Simulation summary

formula	symmetry	case	method	remark	result	observed
BaAg2Br8	I422	+2% uniaxial strain along [110], other dimensions held	DFT-PBEsol	without LO-TO splitting	maximum zone-center phonon frequency (no LO-TO splitting) 215 1/cm	-
tetragonal Sr$_2$SbH	P4/nmm, no. 129	-	DFT-PBEsol	-	effective mass of electrons 0.52 m_0	-
orthorhombic CsAuSe	Cmcm, no. 63	-	DFT-r2SCAN	-	effective mass of electrons 0.37 m_0	-
orthorhombic IrWO$_5$	Amm2, no. 38	-	SCAN	doubtful: it includes the strain energy of another functional's geometry	formation energy per atom -1.47 eV atom⁻¹	-
orthorhombic yttrium orthoscandate (YScO$_3$)	Imma, no. 74	at 10 GPa	DFT-r2SCAN	-	calculated minimum direct energy gap 4.404 eV	-
tetragonal Ru$_2$Ni$_4$AlGe$_5$	I4/mmm, no. 139	-	DFT-PBEsol	-	mean density of states in a window of roughly ±0.4 eV centred on E$_F$ 0.416 states/eV per atom	-
orthorhombic caesium nitrite (CsNO$_2$)	Imm2, no. 44	-	DFT-r2SCAN	doubtful	effective mass of electrons 4.01 m_0	-
cubic TaNi$_4$Cu	F$\bar{4}$3m, no. 216	-	optB86b-vdW	-	mean density of states in a window of roughly ±0.2 eV centred on E$_F$ 0.684 states/eV per atom	-
Mg2Y2AgAu3	I4mm	-	DFT-r2SCAN	-	cell volume per atom 20.5 Å³ per atom	-
orthorhombic ordered TiIn$_{0.5}$Al$_{1.5}$	Cmmm, no. 65	-	PET-OMat-S (machine-learned potential)	without LO-TO splitting	maximum zone-center phonon frequency (no LO-TO splitting) 333 1/cm	-
tetragonal NiAl$_4$Ge	P4/mmm, no. 123	-	DFT-r2SCAN	-	cell volume per atom 16.7 Å³ per atom	-
CoPdNi4	Cmmm	+2.25% biaxial strain in the (001) plane	DFT-PBEsol	-	mean density of states in a window of roughly ±0.2 eV centred on E$_F$ 1.407 states/eV per atom; electron spin polarization in an energy window around E$_F$ -78.87 %; maximum local spin moment 1.880 μ_B; energy relative to the unstrained structure 9.041 meV atom⁻¹; direction-averaged in-plane stress σ$_{ip}$ (positive for tension) 5.395 GPa	-
hexagonal Ti$_6$SnTe$_2$	P$\bar{6}$2m, no. 189	-	SCAN	-	cell volume per atom 18.7 Å³ per atom	-
tetragonal Ti$_2$Ir	I4/mcm, no. 140	-	PET-MAD-S 1.6 (machine-learned potential)	doubtful: the cell is unstable against strain in DFT	VRH shear modulus G 24.86 GPa; Hill-averaged Young's modulus 70.54 GPa; elastic stiffness coefficient c$_{11}$ 174.9 GPa; elastic stiffness coefficient c$_{12}$ 165.4 GPa; elastic stiffness coefficient c$_{13}$ 78.31 GPa; elastic stiffness coefficient c$_{33}$ 307.3 GPa	-
tetragonal CsCdAs	P4/nmm, no. 129	-	SevenNet-0 (machine-learned potential)	without LO-TO splitting	maximum zone-center phonon frequency (no LO-TO splitting) 125 1/cm	-
trigonal CaSn$_2$S$_3$	P$\bar{3}$m1, no. 164	-	DFT-r2SCAN	-	effective mass of electrons 0.24 m_0	-
rhombohedral InAlO$_3$	R3c, no. 161	-	DFT-HSE06	-	effective mass of electrons 0.31 m_0	-
orthorhombic Ag$_2$CdHfSe$_2$Te$_2$	Fmm2, no. 42	-	optB88-vdW	-	calculated minimum direct energy gap 0.898 eV	-
Ba3Hf2PbO9	P-3m1	-	DFT-PBEsol	-	static dielectric constant κ 45.3	-
monoclinic ordered MoS$_{1.25}$Se$_{0.75}$	Cm, no. 8	-	r²SCAN+D3(BJ)	-	lattice parameter a 25.87 Å; b 3.218 Å; unit cell dimension c 5.564 Å; density ρ 5.723 g/cm³; mean NN distance 2.429 Å; conventional-cell β 101.8 °	-
BaCrNiAs2	I-4m2	at 4 GPa	PBEsol+DMFT	-	calculated band gap 0.00 eV	-
SrMg2Au	Cmcm	-	DFT-PBEsol	-	lattice parameter a 4.373 Å; b 11.16 Å; unit cell dimension c 8.328 Å; density ρ 5.445 g/cm³; mean NN distance 2.909 Å	-
hexagonal close-packed elemental lead	-	-	DFT-HSE06	-	calculated band gap 0.00 eV	Pb (Fm-3m): band gap = 0 eV (a metal, no gap)
tetragonal Hf$_2$Ti$_2$O	P4/mmm, no. 123	-	DFT-r2SCAN	-	cell volume per atom 16.1 Å³ per atom	-
cubic perovskite caesium magnesium chloride	Pm$\bar{3}$m, no. 221	at 4 GPa	PET-MAD-S 1.6 (machine-learned potential)	-	cell volume per atom 23.8 Å³ per atom	-
NaInW2O8	P-3m1	-	DFT-PBEsol	-	lowest zone-center optical phonon frequency (negative if imaginary) 37.08 1/cm; average ε$_∞$ 3.149; long-wavelength refractive index n$_∞$ averaged over polarisation directions 1.774; optical anisotropy Δn (n$_e$ − n$_o$) -0.057	-
cubic AlPb$_3$	Pm$\bar{3}$m, no. 221	-	DFT-PBEsol	doubtful	Debye temperature from elastic constants 107.5 K	-
TiFe2Co2Au	Imm2	-	DFT-PBEsol	doubtful	formation energy per atom -0.20 eV atom⁻¹	-
monoclinic ordered Hf$_{0.5}$Zr$_{0.5}$O$_2$	Pc, no. 7	-	DFT-r2SCAN	-	static dielectric constant κ 23.6	Hf0.5Zr0.5O2 (alloy, mixed orthorhombic/tetragonal): static permittivity = 36 (298 K, 10 nm ALD film, oxygen-rich (10 s ozone dose), 1 kHz, zero bias, small-signal capacitance)
monoclinic PbGe$_2$STe$_2$	Cm, no. 8	-	sX-LDA	-	calculated band gap 0.68 eV	-
tetragonal TiRuIr$_6$	P4/mmm, no. 123	-	MACE-MPA-0 (machine-learned potential)	-	cell volume per atom 14.4 Å³ per atom	-
orthorhombic Ba$_2$PtO$_4$	Pbam, no. 55	-	DFT-PBEsol	-	hole effective mass m$_h$* harmonically averaged over directions 2.084 m_0; VRH shear modulus G 32.86 GPa; Hill-averaged Young's modulus 88.35 GPa; ν$_H$ 0.344; longitudinal acoustic velocity (polycrystalline average) 4.150 km s⁻¹	-